[DFT-HSE06] zincblende HgTe, external pressure of 4 GPa: cell volume per atom = 32.5 A^3/atom; vs observed: HgTe (F-43m) at ambient pressure: volume 33.70 Å³/atom (diffraction)
[r2SCAN+SOC] Mg2Lu2Zr in I4/mmm: cell volume per atom = 25.1 A^3/atom
[PET-OMAD-S (machine-learned potential)] Mg3HgS4 in P-43m, -2.25% uniaxial strain along [001], other dimensions held: elastic strain energy = 2.558 meV/atom, axial stress under uniaxial loading (tensile positive) = -1.589 GPa
[evGW0@r2SCAN] AlBP2 in Pmn21, +2.4% uniaxial strain along [001]: calculated minimum direct band gap = 1.632 eV